First-principles data

A (101)-cut slab of Sc5Cu4Al (roughly 13 Å in thickness, a {510} face of the cubic parent, outermost copper substituted with palladium) was studied in r²SCAN, where its calculated electronic band gap equals 0.00 eV. The (11-20) face of V2CoNi2Si4 (P3m1, #156) (d_slab = 3.8 Å) was studied in PBEsol, where its calculated electronic band gap equals 0.00 eV. An atomically thin sheet of TeSe2 (C2/m, #12) (layer count 2) was studied in HSE06+D3, where its calculated electronic band gap equals 1.66 eV. Within HISS, ErCoSi2 (Cmcm) is found to have a calculated electronic band gap of 0.00 eV. The (100) face of Zn5STe4 (Imm2, #44) (d_slab = 8.4 Å) was studied in r²SCAN, where its calculated electronic band gap equals 2.42 eV. Cs2Br2Cl3F (P3m1) was studied in HSE06, where its calculated electronic band gap equals 4.03 eV. Within HSE06, Ba3SrS2H4 (Cm, #8) is found to have a calculated electronic band gap of 2.92 eV. A (110) film of Sr3MgIn2 (about 9 Å thick, with Cd for the outermost In) was studied in SOGGA, where its calculated electronic band gap equals 0.00 eV. Within HSE03, a (10-10)-cut slab of CoPt (with a thickness of about 9 Å) is found to have a calculated electronic band gap of 0.00 eV. The (010) face of Cs2AuCdO (P21/m, #11) (d_slab = 7.3 Å) was studied in PBEsol, where its calculated electronic band gap equals 0.00 eV. Within HSE06, the (101) face of scheelite-type zirconium germanate (d_slab = 8.8 Å) is found to have a calculated electronic band gap of 5.14 eV. Within PBEsol, the (010) face of SnGeTe3 (Ima2, #46) (d_slab = 12.6 Å) is found to have a calculated electronic band gap of 0.00 eV. BaPdNiGa (R3m, #160) was studied in HSE06, where its calculated electronic band gap equals 0.00 eV. CoAu2Zn5 (I4/mmm) was studied in HSE06, where its calculated electronic band gap equals 0.00 eV. Within vdW-DF3-opt1, the (001) surface of PdBiTe (P213) (10.0 Å film) is found to have a calculated electronic band gap of 0.00 eV. As measured, bulk PdBiTe (cobaltite type, P213) has a band gap of 0 eV (a metal, no gap). The (100) face of In5P2AsSb2 (Imm2, #44) (d_slab = 8.7 Å) was studied in PBEsol, where its calculated electronic band gap equals 0.96 eV. Within HSE06, the (100) face of AgAl8 (I4/mmm, #139) (d_slab = 12.8 Å) is found to have a calculated electronic band gap of 0.00 eV. Ta6Zn7 (R-3m, #166) was studied in HISS, where its calculated electronic band gap equals 0.00 eV. Within HSEsol, Mg3Ag3Zn2 (Immm, #71) is found to have a calculated electronic band gap of 0.00 eV. The (010) surface of LaCoC2 (Cc) (13.5 Å film) was studied in HLE17, where its calculated electronic band gap equals 0.33 eV. The (100) surface of Mg2AuGaSe4 (I-42m) (11.9 Å film) was studied in PBEsol, where its calculated electronic band gap equals 1.09 eV. Within HSEsol, the (100) surface of Au3Sn4 (C2/m) (7.5 Å film) is found to have a calculated electronic band gap of 0.00 eV. Within HSE06, a (100)-cut slab of VPd2 (≈12 Å thick, Pd → Ni substitution at the outermost Pd sites) is found to have a calculated electronic band gap of 0.00 eV. The (10-10) face of hexagonal dichromium nitride (d_slab = 16.3 Å) was studied in HSE06, where its calculated electronic band gap equals 0.00 eV. Measurements on bulk Cr2N (P-31m) find a band gap of 0 eV (metallic, no gap). Within HSE12, the (101) face of Sc3Au2Cu (P4/mmm, #123) (d_slab = 12.6 Å) is found to have a calculated electronic band gap of 0.00 eV. The (010) surface of Ti4TaRu (C2/m) (11.1 Å film) was studied in PBEsol, where its calculated electronic band gap equals 0.00 eV. Within optB88-vdW, MoSSe (R3m, #160) is found to have a calculated electronic band gap of 0.70 eV. In experiments on MoSSe (Janus 1H monolayer, P3m1), the optical gap is 1.75 eV (monolayer, 77 K, photoluminescence). The (010) surface of Sr2Au3Ag (Cm) (9.4 Å film) was studied in HSE06, where its calculated electronic band gap equals 0.00 eV. An atomically thin sheet of GaVCGe was studied in WC, where its calculated electronic band gap equals 0.00 eV. Within HSE06, CdHg4Se2Te3 (R3m, #160) is found to have a calculated electronic band gap of 0.00 eV. Within HSEsol, a (110)-cut slab of Bi3SbS6 (roughly 8 angstroms thick, using the ordered phase's crystallographic axes, outermost sulfur atoms replaced by selenium) is found to have a calculated electronic band gap of 1.14 eV. Y2CoS (P21/m) was studied in HSE06, where its calculated electronic band gap equals 0.00 eV.